Computed values

| Formula | Symmetry | Case | Theory | Calculated band gap [eV] | experiment |
|---|---|---|---|---|---|
| Al3V5(1 0 0) surface | I-4m2, tetragonal | 3.7 Å film | HSEsol | 0.00 | - |
| GaMn4Hf5(1 1 0) surface | P4/mmm, tetragonal | 6.7 Å film | HSE | 0.00 | - |
| simple cubic Po(1 1 1) surface | - | 11.4 Å film | r²SCAN | 0.00 | bulk Po (Pm-3m): band gap 0 eV (metallic, no gap) |
| Al4PAsSb2 | Cm, monoclinic | - | HSE | 1.50 | - |
| Ga3In2AsSb4(1 0 0) surface | Imm2, orthorhombic | 8.7 Å film | HSE03 | 1.01 | - |
| Sr3Cu2Ga7 | C2/m | (100) surface, 4.6 Å film | HSE | 0.00 | - |
| CrNi3S4 | P-43m | - | GGA-PBEsol | 0.00 | - |
| AlIn5(0 1 0) surface | Cmmm, orthorhombic | 13.2 Å film | HSEsol | 0.00 | - |
| Al6Au2Pd | Immm, orthorhombic | - | HSEsol+SOC | 0.00 | - |
| TiHf2Mg3N6 | C2/m, monoclinic | - | HSE | 1.78 | - |
| laurionite-type SrHOI(1 1 0) surface | - | 9.2 Å film | mBEEF | 4.14 | - |
| Ag2PdY3(1 1 0) surface | P4/mmm, tetragonal | 5.0 Å film | GGA-PBEsol | 0.00 | - |
| Mo2SrS6 | C2/m, monoclinic | - | r²SCAN | 0.62 | - |
| RhHfAs | Pnma, orthorhombic | - | r²SCAN | 0.00 | - |
| CdMgLi2As2 | P-4m2, tetragonal | - | HSE | 1.57 | - |
| Au4Ta(1 1 0) surface | I4/mmm, tetragonal | 8.2 Å film | HSE | 0.00 | - |
| Ni6Y2B | - | (111) surface slab, about 9 Å thick (on the ordered crystal's own axes) | HSE12 | 0.00 | - |
| NbAsSe5 | P2_1/m, monoclinic | 2D form, 2 layers | rev-vdW-DF2 | 0.00 | - |
| La3SO3 | R-3, rhombohedral | - | GW (G₀W₀@HSE06) | 1.51 | - |
| ZnRhFeTa | F-43m, cubic | - | GGA-PBEsol | 0.00 | - |
| Ni2Si(0 1 0) surface | Pmmn, orthorhombic | 7.5 Å film | PBEsol+DMFT | 0.00 | bulk Ni2Si (Pnma): band gap 0 eV (metallic, no gap) |
| AlZnIr2 | Fm-3m, cubic | - | r²SCAN | 0.00 | - |
| GeB2O3F2 | Cm, monoclinic | - | HSE | 6.63 | - |
| A15 V3Si | Pm-3n | - | HSE | 0.00 | band gap 0 eV (a metal, no gap) |